Simulation summary

* Sc3YB2N6 (space group Cm), -3% biaxial strain in the (100) plane: DFT (PBEsol) effective mass of electrons 1.07 m_e
* HfW2N3 (space group #10): DFT (PBE) lattice parameter a 5.279 Å, unit-cell parameter b 3.081 Å, unit-cell parameter c 7.923 Å, ρ 15.16 g/cc, mean distance to the closest neighbouring atom 2.163 Å, angle between the a and c axes of the conventional cell 90.84 deg
* BeSiN2 (space group P3m1): DFT (PBE) formation energy per atom -1.06 eV atom⁻¹
* HfMoO5 (space group #12), -0.8% [100] uniaxial strain: PET-OMat-S (machine-learned potential) (remark: without LO-TO splitting) highest-frequency Γ mode without LO–TO splitting 910 cm^-1
* Pb3ZnSnS5 (space group I4mm), at 2 GPa: DFT (PBEsol) volume 23.1 A^3/atom
* In8SeSTe6 (space group #35), +3% [001] uniaxial strain: DFT (PBE) strain energy 2.324 meV atom⁻¹, uniaxial stress σ (positive in tension) 0.754 GPa
* Ti2MoRu3 (space group #123): DFT (PBEsol) calculated energy gap 0.00 eV
* CaMgCuO3 (space group Imm2): DFT (PBEsol) lattice parameter a 3.072 Å, unit-cell parameter b 3.748 Å, unit-cell parameter c 11.58 Å, ρ 4.384 g/cc, mean distance to the closest neighbouring atom 1.972 Å, shortest bond length from Cu to its first coordination sphere 1.869 Å
* monoclinic soda ash: DFT (r2SCAN) volume 11.2 A^3/atom [measured: volume 11.39 Å³/atom (110 K, diffraction)]
* CaZrSn2Si2 (space group #44), with the lattice vectors of CaZrGe2Si2: DFT (PBE) mean distance to the closest neighbouring atom 2.633 Å, average first-shell bond length around the Sn site 2.524 Å
* Pt7Cu3 (space group C2): LDA (VWN) electronic density of states near the Fermi level (within about 0.2 eV) 1.201 states/eV per atom
* rubidium cadmium trifluoride (RbCdF3) (space group #221), -0.75% (110) biaxial strain: WC volume 17.1 A^3/atom
* Hg4SSe3 (space group #8): DFT (LDA) (remark: doubtful) Hill shear modulus 14.59 GPa, E_Hill 40.39 GPa, Poisson's ratio (Hill) 0.384, longitudinal sound speed in the polycrystalline material 3.086 km/s, transverse acoustic velocity vT in polycrystalline form 1.338 km/s, θD^el 149.4 K
* orthorhombic sodium hydroxide: DFT (PBE) (remark: doubtful) frequency of the lowest Γ-point optical mode (negative values denote imaginary frequencies) -191.1 cm^-1
* W3VSe2Te6 (space group #6): PBE+D3(BJ) volume 23.2 A^3/atom
* ζ-niobia, uniaxial strain ∥ [010]: +1.6%, transverse dimensions constant: DFT (PBE) effective mass of electrons 1.15 m_e [measured: Nb2O5 (α): electron mass 4 m_e (oxygen-deficient, n-type, Seebeck effect)]
* Mn4GaAlB4 (space group #65), +2% (010) biaxial strain, out-of-plane dimension fixed: MACE-MPA-0 (machine-learned potential) strain energy 10.80 meV atom⁻¹, average of the two in-plane principal stresses (tension taken as positive) 8.895 GPa
* WVSSe3 (space group #156): LDA (VWN) calculated energy gap 0.00 eV
* W4Ti (space group #166): EAM (force field) frequency of the lowest Γ-point optical mode (negative values denote imaginary frequencies) 136.6 cm^-1
* anhydrite II (calcium sulphate), -1.6% (001) biaxial strain: DFT (r2SCAN) effective mass of electrons 0.52 m_e
* ZnNi2O4 spinel, +1.2% (111) biaxial strain: DFT (PBE) magnetic moment 0.29 μB/atom
* Be (space group P63/mmc): DFT (r2SCAN) volume 8.0 A^3/atom [measured: volume 8.11 Å³/atom (diffraction)]
* GeScSbTe4, 2D form: DFT (r2SCAN) (remark: doubtful) valence band maximum below the vacuum level 6.00 eV
* HgTiNSb (space group #156), pressure: 2 GPa: DFT (r2SCAN) (remark: doubtful) electronic density of states near the Fermi level (within about 0.2 eV) 0.096 states/eV per atom
* MgZnSnO4 (space group #74), pressure: 6 GPa: GLLB-SC effective mass of electrons 0.36 m_e
* Mg5ZnSe6 (space group #146): DFT (LDA) formation energy per atom -1.14 eV atom⁻¹
* cubic SrTiO3 (space group Pm-3m), on the lattice of SrNbO3: DFT (PBEsol) calculated lowest direct band-gap energy E_dir 2.046 eV [measured: unstrained SrTiO3 (perovskite, Pm-3m): smallest direct gap 3.75 eV (ellipsometry)]
* RuNiGe4 (space group #166): DFT (PBEsol) electronic density of states near the Fermi level (within about 0.2 eV) 0.489 states/eV per atom
* AlBN2 (space group #115), -1% (110) biaxial strain: r2SCAN+D3(BJ) direction-averaged hole mass mh (harmonic mean) 0.711 m_e, strain energy 2.904 meV atom⁻¹, average of the two in-plane principal stresses (tension taken as positive) -5.207 GPa
* TiMg (space group #221): DFT (LDA) electronic density of states near the Fermi level (within about 0.2 eV) 0.814 states/eV per atom, mean Fermi speed 2.166 10⁵ m/s, E − E(CuPt-type) 92.03 meV atom⁻¹
* SnSi3 (space group #164), -1% (10-10) biaxial strain: PET-OMat-S (machine-learned potential) (remark: without LO-TO splitting) highest-frequency Γ mode without LO–TO splitting 468 cm^-1
* Na2CuP (space group #63): DFT (PBEsol) volume 19.2 A^3/atom [measured: volume 20.05 Å³/atom (diffraction)]